Q: What does MACE-MPA-0 (machine-learned potential) give for Rh2CoPtAl4 in R-3m (-2% isotropic strain within the (0001) plane)?
A: The volume per atom is 13.1 Å3/atom.

Task: estimate the OFR2 result for Ta2Cu3 in I4/mmm.
Answer: volume per atom 14.0 Å3/atom

Task: estimate the DFT-r2SCAN result for BaAgN in C2/c (+1.2% uniaxial strain along [010]).
Answer: volume per atom 22.9 Å3/atom

Task: estimate the DFT-r2SCAN result for zinc diphosphate in P2_1/c.
Answer: volume per atom 10.8 Å3/atom
Experiment gives Zn2P2O7 (C2/c) a volume of 11.02 Å³/atom (350 K, diffraction).

Q: What does DFT-r2SCAN give for Cd3Sn2Se2Te3 in C2/m (-0.75% isotropic strain within the (001) plane)?
A: The volume per atom is 27.7 Å3/atom.

Q: What does MACE-MPA-0 (machine-learned potential) give for Ba4Bi2S in I4/mmm (P = 1.5 GPa)?
A: The volume per atom is 43.4 Å3/atom.

Task: estimate the AM05 result for NaP3O8 in C2/m.
Answer: volume per atom 11.8 Å3/atom

Task: estimate the SevenNet-0+D3(BJ) (machine-learned potential) result for C6H18N8O6S2 in P-1 (-1.2% isotropic strain within the (001) plane).
Answer: volume per atom 9.0 Å3/atom
Measurements on unstrained C6H18N8O6S2 (P-1) find a volume of 9.19 Å³/atom (100 K, diffraction).

Q: What does rVV10 give for C4H10N12O8 in C2/c (P = 1.5 GPa)?
A: The volume per atom is 9.2 Å3/atom.
As measured, C4H10N12O8 (C2/c) at ambient pressure has a volume of 10.27 Å³/atom (296 K, diffraction).

Q: What does GFN1-xTB (tight binding) give for WC-type ZrSe?
A: The volume per atom is 22.3 Å3/atom.

Task: estimate the DFT-PBEsol result for Ni3AlAg2Cu9 in Cm.
Answer: volume per atom 12.1 Å3/atom

Q: What does DFT-PBEsol give for RuAu7 in Fm-3m?
A: The volume per atom is 16.5 Å3/atom.

Task: estimate the DFT-PBEsol result for Rh4Pt in R-3m.
Answer: volume per atom 13.8 Å3/atom

Task: estimate the r²SCAN+D3(BJ) result for C7H7BrN2S in P-1 (at 3 GPa) (remark: doubtful: the cell isn't fully relaxed).
Answer: volume per atom 10.0 Å3/atom
In experiments on C7H7BrN2S (P-1) at ambient pressure, the volume is 11.90 Å³/atom (100 K, diffraction).

Task: estimate the PET-OMAD-S (machine-learned potential) result for PbHg3Te4 in R3m.
Answer: volume per atom 37.2 Å3/atom

Q: What does PBEsol+D3(BJ) give for CI4 in I-42m?
A: The volume per atom is 31.7 Å3/atom.